First-principles data

We ran PBEsol on an isolated sheet of molybdenum ditelluride (MoTe₂) and found that its electron affinity χ is 3.73 eV.
We ran LDA on KScO₂ (R-3m) (+1.5% uniaxial strain along [1-100]) (remark: without LO-TO splitting) and found that its maximum zone-center phonon frequency (no LO-TO splitting) is 535 cm-1.
When bct tin (I4/mmm) is calculated with PBE, the elastic Debye temperature θD is 130.7 K. As measured, Sn (metallic, I41/amd) has a Debye temperature of 200 K.
We ran WC+SOC on Au₆CdZrSe₆ (R3) and found that its electron effective mass is 0.20 mₑ.
When sodium fluoride (NaF) (P6₃/mmc) is calculated with WC, the calculated Eg is 5.75 eV. In the lab, NaF (Fm-3m) shows a band gap of 11.5 eV.
We ran PBEsol on RbO3Cl (P21/m) and found that its εs is 4.8.
We ran r²SCAN on ordered CdS₀.₅Se₀.₅ (Cm) (+4.5% shear strain between [100] and [010]) and found that its average nearest-neighbour interatomic distance is 2.584 Å, its shortest S–neighbor distance in the first coordination shell is 2.554 Å and its longest center-to-vertex distance in the S coordination polyhedron is 2.584 Å.
When LuNiP (F-43m) is calculated with PBEsol, the directional harmonic mean hole mass ⟨1/mh*⟩⁻¹ is 0.234 mₑ, the Voigt–Reuss–Hill shear modulus is 55.89 GPa, the Hill-averaged Young's modulus is 146.9 GPa, the elastic tensor component C11 is 224.2 GPa and the elastic tensor component C12 is 85.80 GPa.
We ran SevenNet-0+D3(BJ) (machine-learned potential) on cadmium zirconate (CdZrO₃) (R3c) (remark: without LO-TO splitting) and found that its maximum zone-center phonon frequency (no LO-TO splitting) is 726 cm-1.
When CdBe₄S₃Se₂ (R3m) is calculated with PBEsol, the elastic Debye temperature θD is 427.1 K.
We ran revPBE on hexagonal molybdenum phosphide (-3% biaxial strain in the (0001) plane, other dimensions held) and found that its DOS within ~0.2 eV of EF is 0.355 states/eV per atom, its mean Fermi speed is 6.669 10⁵ m/s, its E_strain is 39.02 meV per atom and its average in-plane stress (σxx + σyy)/2 (tensile > 0) is -15.25 GPa.
When PtTe (P4₂/mmc) is calculated with r²SCAN, the DOS within ~0.2 eV of EF is 0.090 states/eV per atom.
We ran PBEsol on WMoSeTe₂S (P3m1) (+0.5% biaxial strain in the (0001) plane) (remark: doubtful) and found that its electron effective mass is 0.89 mₑ.
We ran PBE+D3(BJ) on InGaAl₂Sb₄ (P-4m2) (-2% uniaxial strain along [110]) (remark: doubtful: the gap is so narrow that the bands may be inverted) and found that its electron effective mass is 0.03 mₑ.
We ran PBE on Ti2Mo3Co3 (Amm2) and found that its calculated Eg is 0.00 eV.
When Sc₂Ge₂Te₅ (P-3m1) (-1.2% uniaxial strain along [0001]) is calculated with rev-vdW-DF2, the electron effective mass is 0.46 mₑ.
We ran HSE06 on SmSbTe (P4/nmm) and found that its calculated Eg is 0.00 eV.
When Ni-diopside (CaNiSi₂O₆) (-1% uniaxial strain along [001]) is calculated with r²SCAN, the net spin moment is 0.20 μB per atom.
We ran PET-OMat-S (machine-learned potential) on Lu₂FeCoC₂ (Pmmm) (-1.2% biaxial strain in the (100) plane) and found that its average volume per atom is 14.0 Å³/atom.
When Fe2Co3PtNi2 (Pmmm) is calculated with r²SCAN, the formation energy is -0.14 eV/atom.
We ran GLLB-SC on TiHfO4 (Cmmm) (+0.8% biaxial strain in the (001) plane) and found that its directional harmonic mean hole mass ⟨1/mh*⟩⁻¹ is 2.640 mₑ.
When B2 LuIr (Pm-3m) (+1% biaxial strain in the (001) plane) is calculated with PBEsol, the average volume per atom is 18.4 Å³/atom. When unstrained LuIr (Pm-3m) is measured, the volume is 18.50 Å³/atom (diffraction).
We ran PBE0 on MgCdTi₂O₆ (R3) and found that its calculated direct gap Eg,dir is 5.676 eV.
When ScInAlGaN₄ (Imma) (-1.6% biaxial strain in the (010) plane) is calculated with LDA (VWN), the calculated direct gap Eg,dir is 2.009 eV.